Mn2CoPd [P4/mmm]; PBEsol; atomic volume 12.9 Å³ per atom
CoNiAl3 [Imm2], (100) in-plane biaxial strain of -1%; r²SCAN; atomic volume 12.7 Å³ per atom
VCuGa2 [P4/mmm]; PET-OMat-S (machine-learned potential); atomic volume 13.7 Å³ per atom
Cs2CaSnO4 [P-1], atomic ordering with P2/m symmetry; PBEsol; atomic volume 17.2 Å³ per atom
C14H14Br2N2OZn [P-1]; r2SCAN+D3(BJ)-ATM; atomic volume 11.3 Å³ per atom
Al6BSb7 [R3m]; PBEsol; atomic volume 27.8 Å³ per atom
moganite (SiO2) [C2/c]; BKS (force field) (remark: doubtful); atomic volume 12.1 Å³ per atom [experimental value: volume 12.67 Å³/atom (298 K, diffraction)]
Ni2AgPb [I4/mmm]; r²SCAN; atomic volume 15.2 Å³ per atom
Pt2GaSn [Fdd2]; PBEsol; atomic volume 18.2 Å³ per atom
MoPtB2 [Pnma]; PBEsol; atomic volume 10.7 Å³ per atom
Ni4In3Sn3 [P2/c]; r²SCAN; atomic volume 17.9 Å³ per atom
Ru2Co3Si10 [R-3m]; PBEsol; atomic volume 13.4 Å³ per atom
Ga4N3P [R3m]; PET-OMat-S (machine-learned potential); atomic volume 13.7 Å³ per atom
Sr4Ni3P [Pmm2]; r²SCAN; atomic volume 25.8 Å³ per atom
Li2Ga2S3Te [C2]; HSE06; atomic volume 22.2 Å³ per atom
Fe6PtPd [Fm-3m], uniaxial strain ε = +1% along [001]; EAM (force field); atomic volume 12.3 Å³ per atom
Hf5MnCo4 [P4/mmm]; HSE06; atomic volume 16.3 Å³ per atom
Ga4In4P5As3 [Pmm2]; PET-OMat-S (machine-learned potential); atomic volume 24.7 Å³ per atom
HgAlN3O6 [R3]; HSE06; atomic volume 22.2 Å³ per atom
MgPd5Ga2 [I4/mmm]; r²SCAN; atomic volume 14.8 Å³ per atom
C5H7N11O6 [P-1], at 2 gigapascals; PET-OMAD-S+D3(BJ) (machine-learned potential); atomic volume 8.8 Å³ per atom [experimental value: C5H7N11O6 (P-1) at ambient pressure: volume 9.97 Å³/atom (150 K, diffraction)]
MgZrPd2 [Cmmm], (100) in-plane biaxial strain of +4.5%; PBEsol; atomic volume 17.5 Å³ per atom
CsKTeSe [P3m1]; HSE06; atomic volume 45.2 Å³ per atom
C15 PuNi2 [Fd-3m]; optPBE-vdW; atomic volume 15.2 Å³ per atom [experimental value: volume 15.29 Å³/atom (diffraction)]
NbW7 [P4/mmm]; PBEsol; atomic volume 15.9 Å³ per atom
LiH [Fm-3m]; r²SCAN; atomic volume 8.2 Å³ per atom [experimental value: volume 8.45 Å³/atom (diffraction)]
Ag2CdZn3Ga2S8 [P1], uniaxial strain ε = +3% along [010]; PBEsol; atomic volume 20.9 Å³ per atom
Cu3SiTe4 [I-42m]; PET-OMat-S (machine-learned potential); atomic volume 26.2 Å³ per atom
MgZr3C [Pm-3m]; PBEsol; atomic volume 18.8 Å³ per atom
Ni7Zn3 [C2/m]; BEEF-vdW; atomic volume 11.8 Å³ per atom
Sc4PAsBi2 [P2/m], ordered P2/m structure with 46% unlike-atom pairs; PET-MAD-S 1.6 (machine-learned potential); atomic volume 23.0 Å³ per atom
O [P42/mnm]; LDA; atomic volume 14.9 Å³ per atom